Calculations on cubic MgAgZn2 in Fm-3m, No. 225 with GGA-PBEsol yield a volume per atom of 15.8 Å³/atom.

With revTPSS, we obtain for ZrSnTe4 in Cmmm (remark: doubtful: it includes the strain energy of another functional's geometry) a formation energy of -0.35 eV/atom.

Calculations on 3R-MoTe2 in R3m with GW (G₀W₀@PBEsol) yield a calculated energy gap of 0.99 eV. As measured, MoTe2 (2H, P63/mmc) has a band gap of 1.0 eV (indirect, bulk).

With GGA-PBE, we obtain for rutile ZnF2 in P42/mnm (+3% uniaxial strain along [001], other dimensions held) (remark: without LO-TO splitting) an ω_max(Γ) of 465 cm⁻¹. In the lab, unstrained ZnF2 (rutile, P42/mnm) shows a highest zone-centre phonon of 522 cm⁻¹ (B2g Raman).

With GGA-PBEsol, we obtain for orthorhombic SiTeO4 in Cmmm, No. 65 a volume per atom of 11.0 Å³/atom.

With GFN1-xTB (tight binding), we obtain for tetragonal Si2GeSn in P-4m2, No. 115 (-3% uniaxial strain along [001]) (remark: without LO-TO splitting) an ω_max(Γ) of 356 cm⁻¹.

Calculations on tetragonal CoNiAl2 in P4/mmm, No. 123 (at 4.5 GPa) with EAM (force field) (remark: without LO-TO splitting) yield an ω_max(Γ) of 380 cm⁻¹.

Calculations on monoclinic W3Mo2 in C2/m, No. 12 (-0.8% biaxial strain in the (001) plane) with GGA-PBEsol yield a volume per atom of 15.4 Å³/atom.

Calculations on Ga2SeS in P63mc (+0.75% biaxial strain in the (0001) plane) with PBE+D3(BJ) yield a volume per atom of 23.2 Å³/atom.

With GGA-PBE, we obtain for rhombohedral Rb3AuO2 in R-3c, No. 167 (remark: doubtful) a directional harmonic mean hole mass ⟨1/m_h*⟩⁻¹ of 4.707 m₀.

Calculations on tetragonal La2FeAlO6 in P4/mmm, No. 123 (at 6 GPa) with TPSS (remark: doubtful) yield a net magnetic moment μ of 0.22 μB per atom.

With PW91, we obtain for zinc-blende GaAs (-2.4% biaxial strain in the (001) plane) a volume per atom of 23.5 Å³/atom. Experimentally, unstrained GaAs (F-43m) has a volume of 22.59 Å³/atom (diffraction).